Computed values

1. cubic perovskite Br3KPb: GGA-PBEsol volume per atom 40.3 Å^3/atom
2. AlAs4Ga2In (No. 6): GW (G0W0 from PBEsol) calculated minimum direct band gap 1.163 eV
3. tetragonal BaO3Ti, at 2 gigapascals: PET-OMAD-S (machine-learned potential) volume per atom 12.5 Å^3/atom [observed: BaO3Ti (P4mm) at ambient pressure: volume 12.86 Å³/atom (diffraction)]
4. MnZnTe2 (R-3m), +2.4% uniaxial strain along [0001], other dimensions held: GGA-PBE density of states within about 0.2 eV of the Fermi energy 0.497 states/eV per atom, avg. Fermi velocity vF 4.993 10⁵ m/s, DOS spin polarization near EF 4.24 %, largest on-site spin moment 3.714 μB
5. AlCCr (No. 166): vdW-DF-cx density of states within about 0.2 eV of the Fermi energy 0.807 states/eV per atom
6. α-quartz O2Si (No. 152), (0001) plane strained biaxially by +1.5%, remaining dimensions unchanged: PBE+D4 electron band mass 0.50 m₀ [observed: O2Si (amorphous): electron mass 0.5 m_e (film, tunnelling effective mass, thermally grown thin oxide, Fowler-Nordheim tunnelling)]
7. AlGaNP (No. 25): GGA-PBEsol (remark: doubtful) density of states within about 0.2 eV of the Fermi energy 0.047 states/eV per atom
8. Ge2Ir2Pd4Si (No. 6): GGA-PBE density of states within about 0.2 eV of the Fermi energy 0.413 states/eV per atom
9. FeTi (No. 221), under biaxial strain of +1.2% in the (001) plane: GGA-PBEsol crystallographic density Dx 6.816 g/cc, nearest-neighbor distance averaged over all atoms 2.541 Å, minimum first-shell coordination distance d_min of Fe 2.541 Å, longest Fe–neighbour distance in the first coordination sphere 2.541 Å, ε⊥ (normal to the (001) plane) -0.559 % [observed: unstrained FeTi (Pm-3m): density 6.5 g/cm³ (298 K, as-cast)]
10. IIn2P (No. 160), at 0.5 gigapascals: PBE+D3(BJ) calculated minimum direct band gap 1.151 eV
11. SSeW (No. 164): PET-MAD-S 1.6+D3(BJ) (machine-learned potential) Hill shear modulus 32.67 GPa, E_VRH 81.64 GPa, C11 222.1 GPa, C12 51.91 GPa, C13 6.80 GPa, C33 49.94 GPa
12. Cr2Se4Zn (No. 227): GGA-PBE unit-cell parameter a 10.59 Å, crystallographic density Dx 5.424 g/cc, nearest-neighbor distance averaged over all atoms 2.502 Å [observed: a = 10.486 Å (cubic spinel, 50 K, synchrotron X-ray powder diffraction), density 5.49 g/cm³ (spinel, pycnometric)]